First-principles data

When δ-H3AlO3 is calculated with PBE0@PBE, the theoretical band gap is 8.36 eV. When HfPt2CoSi4 [Pm] (on the lattice of TiPt2CoSi4) is calculated with LAK, the theoretical band gap is 0.00 eV. When ScTaO4 [I-4m2] is calculated with PBE0, the theoretical band gap is 4.94 eV. When ScInAl2N4 [Pm] is calculated with HSE, the theoretical band gap is 3.26 eV. In experiments on Ga0.75Al0.25As (alloy, F-43m), the band gap is 1.81 eV (film, 300 K, direct, reflectivity). We ran r2SCAN+D3(BJ) on trigonal Ga3AlAs4 [P3m1] (+3.6% [0001] uniaxial strain, lateral dimensions fixed) and found that its theoretical band gap is 0.82 eV. When Ti2TaNi2PdGe3 [Amm2] (+1.5% biaxial strain in the (001) plane) is calculated with GGA-PBEsol, the theoretical band gap is 0.00 eV. When Pb3SnO4 [P4mm] is calculated with rev-vdW-DF2, the theoretical band gap is 1.04 eV. We ran PW91 on Ba2SeS [P4/mmm] and found that its theoretical band gap is 2.04 eV. We ran GGA-PBE on rhombohedral C3Si [R3m] and found that its theoretical band gap is 1.48 eV. In the lab, Li2O (Fm-3m) shows a band gap of 8.0 eV. We ran r2SCANh on cubic Li2O [Pn-3m] and found that its theoretical band gap is 4.05 eV. Measurements on unstrained AgGaO2 (R-3m) find an optical gap of 2.4 eV (powder, optical onset). We ran PBE+D3(BJ) on 2H-AgGaO2 [P63/mmc] (-3.6% isotropic strain within the (0001) plane) and found that its theoretical band gap is 0.59 eV. In the lab, Mg0.5Zn0.5O (alloy) shows a band gap of 4.5 eV (film, metastable solid solution). When MgZnO2 [R-3m] (-1.2% biaxial strain in the (0001) plane) is calculated with PBE+D3(BJ), the theoretical band gap is 2.72 eV. We ran HSE06@PBE on a 2D form of BiSbTe3 and found that its theoretical band gap is 1.20 eV. We ran r2SCAN0 on orthorhombic BaSnZr2O6 [Pmm2] and found that its theoretical band gap is 5.04 eV. We ran HSEsol on a 2D form of CrTaSe4 and found that its theoretical band gap is 0.00 eV. When orthorhombic Ta3WN4 [Imm2] is calculated with LDA, the theoretical band gap is 0.00 eV. We ran HSE06@PBE on hexagonal GeSiO4 [P63mc] and found that its theoretical band gap is 6.21 eV. We ran PBE+rVV10L on rhombohedral ScAlO3 [R32] and found that its theoretical band gap is 4.35 eV. When unstrained TiO2 (rutile, P42/mnm) is measured, the band gap is 3.05 eV. When rutile TiO2 [P42/mnm] (+1.5% uniaxial deformation along [110]) is calculated with GW (G0W0@PBE), the theoretical band gap is 3.25 eV. We ran GW (G0W0@PBEsol) on orthorhombic HfGeO4 [Cmmm] (lattice parameters set to TiGeO4 values) and found that its theoretical band gap is 3.81 eV. When trigonal GaBAsSb [P3m1] is calculated with HSE, the theoretical band gap is 0.00 eV. When In2Si2O7 [C2/m] is calculated with PBE0@PBE, the theoretical band gap is 5.21 eV. When a 2D form of WMoS4 is calculated with LDA (VWN), the theoretical band gap is 1.81 eV. We ran PBE0@PBE on In2SeS [P-6m2] and found that its theoretical band gap is 1.77 eV. Experiment gives InN (P63mc) a band gap of 0.69 eV (wurtzite, 298 K). We ran PBEsol0 on hexagonal InN and found that its theoretical band gap is 1.17 eV. We ran GGA-PBE on cubic V4CN3 [Pm-3m] (-3.6% uniaxial deformation along [001]) and found that its theoretical band gap is 0.00 eV. When SrAl2ZrO6 [Imm2] is calculated with HSE06@PBE, the theoretical band gap is 5.47 eV. When trigonal Ca3SSe2 [P3m1] is calculated with HSE06@PBE, the theoretical band gap is 3.11 eV. When rhombohedral MgCr4S8 [R3m] is calculated with r²SCAN, the theoretical band gap is 0.00 eV. When trigonal CrNiSe2 [P-3m1] (-0.8% uniaxial deformation along [1-100]) is calculated with WC, the theoretical band gap is 0.00 eV. We ran WC on Pb3SnZr2O9 [Cmmm] and found that its theoretical band gap is 2.38 eV. We ran GGA-PBEsol on trigonal TaNbC2 [P-3m1] and found that its theoretical band gap is 0.00 eV.